compound	symmetry	case	expt.	theory	remark	result
CsNa2SbSe4	I-42m	-	-	PBEsol	-	bulk elastic modulus 18 GPa
Ba2TeO	P4/mmm	-	-	revPBE0	doubtful: it includes the strain energy of another functional's geometry	mixing energy relative to BaO and BaTe in the Fm-3m structure 536.5 meV per atom
V3Fe intermetallic	Pm-3n	-	-	MACE-MPA-0 (machine-learned potential)	-	frequency of the lowest Γ-point optical mode (negative values denote imaginary frequencies) 128.5 1/cm
M'-YTaO4	P2/c	+2% biaxial strain in the (100) plane	-	r²SCAN	-	strain energy per atom 8.110 meV per atom; ⟨σ_∥⟩ (tension positive) 5.092 GPa
WNi2	Immm	+2% biaxial strain in the (001) plane, other dimensions held	-	HSE06	-	calculated band gap 0.00 eV
Zr4C3N	Pm-3m	using the Ti4C3N cell parameters	-	PBEsol	-	D(E) averaged from about 0.2 eV below to about 0.2 eV above E_F 0.170 states/eV per atom
strontium palladium tin phosphide (SrPd2SnP)	I4mm	-	-	PET-OMAD-S (machine-learned potential)	without LO-TO splitting	ω_max(Γ) 257 1/cm
indium aluminum arsenide (In2AlAs3)	P3m1	-	-	PBEsol	without LO-TO splitting	ω_max(Γ) 349 1/cm
ordered In0.6Al0.4As0.2Sb0.8	R3m	at a pressure of 2 GPa	-	HSE06	-	calculated band gap 0.41 eV
Mg2Sc4Pd3Zn3 intermetallic	Imm2	-	-	r²SCAN	-	E_form -0.60 eV per atom
lutetium copper oxide (LuCuO2)	P63/mmc	-	-	HLE16	-	ε_∞ (isotropic average) 3.561; directionally averaged long-wavelength refractive index 1.887; n_e − n_o -0.077
Cd2AsI	I-42d	at 2 GPa	-	LDA	-	calculated minimum direct band gap 0.627 eV
ordered NaBr0.5Cl0.5	P4/nmm	4/4 superlattice	-	PET-OMAD-S+D3(BJ) (machine-learned potential)	-	average κ_L at room temperature 3.013 W/m-K; κ_L perpendicular to c at room temperature 3.653 W/m-K; κ_ph ∥ c at room temperature 1.733 W/m-K; average lattice thermal conductivity of the isotopically pure crystal at room temperature 3.034 W/m-K
Ti2NbCu intermetallic	Fm-3m	using the Ti2NbPd cell parameters	-	OFR2	-	D(E) averaged from about 0.2 eV below to about 0.2 eV above E_F 0.959 states/eV per atom; average electron speed at the Fermi level 2.628 10⁵ m/s
tin lead silicide (Sn3Pb3Si2)	P3m1	biaxially strained by -0.5% in the (0001) plane	-	SCAN	-	D(E) averaged from about 0.2 eV below to about 0.2 eV above E_F 0.215 states/eV per atom
ZrAuAl intermetallic	P63/mmc	+3% uniaxial deformation along [11-20]	-	r²SCAN	without LO-TO splitting	ω_max(Γ) 318 1/cm
barium bromide (Ba2Br5)	Ibam	-	-	r2SCAN+SOC	-	mean atomic volume 33.2 A^3/atom
Mg5S3Se2	Cm	+1.2% biaxial strain in the (001) plane	-	LDA	-	mean atomic volume 23.4 A^3/atom
Sr4Pt intermetallic	P2/m	using the Ba4Pt cell parameters	-	PBEsol	-	D(E) averaged from about 0.2 eV below to about 0.2 eV above E_F 0.735 states/eV per atom
Cu3Au-type VIr3	-	-	a = 3.81 Å (diffraction)	r²SCAN	-	lattice parameter a 3.816 Å; D_calc 18.75 g/cm³; mean nearest-neighbour (NN) spacing 2.698 Å; mean interatomic distance between vanadium and its 12 nearest neighbouring atoms 2.698 Å
BaMgAu2Al2 intermetallic	P-3m1	-	-	AM05	-	frequency of the lowest Γ-point optical mode (negative values denote imaginary frequencies) 61.37 1/cm
tantalum selenide (TaSe2)	R-3m	-	-	N12	-	D(E) averaged from about 0.2 eV below to about 0.2 eV above E_F 0.553 states/eV per atom; average electron speed at the Fermi level 4.863 10⁵ m/s
scandium niobium sulfide (ScNbS4)	P2/c	-	-	PET-MAD-S 1.6 (machine-learned potential)	-	E_form -1.40 eV per atom
zirconium oxide (ZrO2)	C2/m	-	ZrO2 (P21/c): volume = 11.74 Å³/atom (diffraction)	rigid-ion Morse (force field)	-	mean atomic volume 15.1 A^3/atom
ScTaB4	Immm	-	-	HISS	-	D(E) averaged from about 0.2 eV below to about 0.2 eV above E_F 0.101 states/eV per atom
tetragonal scheelite BiVO4	-	biaxially strained by -1% in the (001) plane	unstrained BiVO4 (Pbcn): volume = 13.51 Å³/atom (diffraction)	MACE-MPA-0 (machine-learned potential)	-	mean atomic volume 13.0 A^3/atom
Mg3La3Zn2Al intermetallic	P-62m	-	-	HSEsol	-	mean atomic volume 25.3 A^3/atom
LaNiCuGa intermetallic	R3m	uniaxial ε_[1-100] = +3%, ε_⊥ = 0	-	MACE-MPA-0 (machine-learned potential)	-	strain energy per atom 6.422 meV per atom; σ (uniaxial, tension positive) 3.441 GPa
nickel indium nitride (Ni6In2N)	Fm-3m	-	-	r²SCAN	-	mean atomic volume 11.9 A^3/atom
γ-TiCu	P4/nmm	shear strain of +4.5% between the [100] and [001] directions	-	PBEsol	without LO-TO splitting	ω_max(Γ) 315 1/cm
half-Heusler NbIrGe	-	-	-	PET-OMAD-S (machine-learned potential)	-	frequency of the lowest Γ-point optical mode (negative values denote imaginary frequencies) 191.3 1/cm; average κ_L at room temperature 24.85 W/m-K; average lattice thermal conductivity of the isotopically pure crystal at room temperature 25.68 W/m-K
CdGa2SiO6	R3	-	-	MACE-MPA-0 (machine-learned potential)	-	shear modulus (VRH average) 66.12 GPa; E_Hill 176.5 GPa; c11 321.4 GPa; c12 166.7 GPa; c13 94.37 GPa; c33 272.9 GPa